Compound	Symmetry	Theory	Result	experimental value
tetragonal Rb2In7Bi	#115	DFT-r2SCAN	bare intraband plasma frequency ħω_p 3.75 eV; minimum principal-axis bare plasma energy ħω_p,min 1.56 eV; energy of the lowest-lying plasmon 10.08 eV; Q_LSP (−ε′/ε″) at 633 nm 0.06; α_s (opaque sample) 41 %; daylight transmittance of a 10 nm film 26 %	-
monoclinic LiCuF3	#9	DFT-r2SCAN	effective mass of electrons 16.00 m₀	-
orthorhombic Y2ZnIn3	#69	DFT-r2SCAN	mean atomic volume 23.9 A^3/atom	-
monoclinic P2H	#12	r2SCAN+rVV10	electron effective mass along b 0.26 m₀; electron effective mass along a direction 18° from [101] 0.53 m₀; electron mass 24° off the c-axis 0.99 m₀	-
tetragonal LaPt2P2	#139	DFT-r2SCAN	density of electronic states at ε_F 0.17 per eV per atom	-
C10H6O4	Fdd2	r2SCAN+rVV10	mean atomic volume 9.7 A^3/atom	volume = 10.73 Å³/atom (293 K, diffraction)
Cu6AgAu5	Cmmm	DFT-r2SCAN	average interband dielectric loss factor ε″ over the 800–2500 nm band 9.4	-
tetragonal CrPd12Au3	#123	DFT-r2SCAN	main component V_zz of the EFG tensor at Cr 1.78 ×10²¹ V/m²; quadrupole asymmetry parameter for chromium 0.00; magnitude of e²qQ/h at the Cr site 6.45 MHz; highest Cr NQR frequency 3.22 MHz	-
triclinic KZn(HPO4)(H2PO4)·H2O	#2	DFT-r2SCAN	effective mass of holes at 2° to the c-axis 5.2 m₀; effective mass of holes at an angle of 16° to [1−10] 27 m₀	-
ZnMoF5	P21/c	r2SCAN+U	avg. Bader vol. (Zn) 9.5 Å³; avg. Bader vol. (Mo) 13.0 Å³; avg. Bader vol. (F) 14.6 Å³	-
rhombohedral ZnMn4F10	#166	r2SCAN+U	modulus of elasticity in shear 33.5 GPa; Young's modulus E 92.0 GPa; Poisson's ratio 0.37; density ρ 4.66 g/cm^3; bulk modulus −V(∂P/∂V) 119 GPa; universal anisotropy index A^U 4.3	-
monoclinic potassium germanium bromide (KGeBr3)	#11	r2SCAN+rVV10	avg. Bader vol. (K) 22.1 Å³; avg. Bader vol. (Ge) 21.9 Å³; avg. Bader vol. (Br) 38.7 Å³	-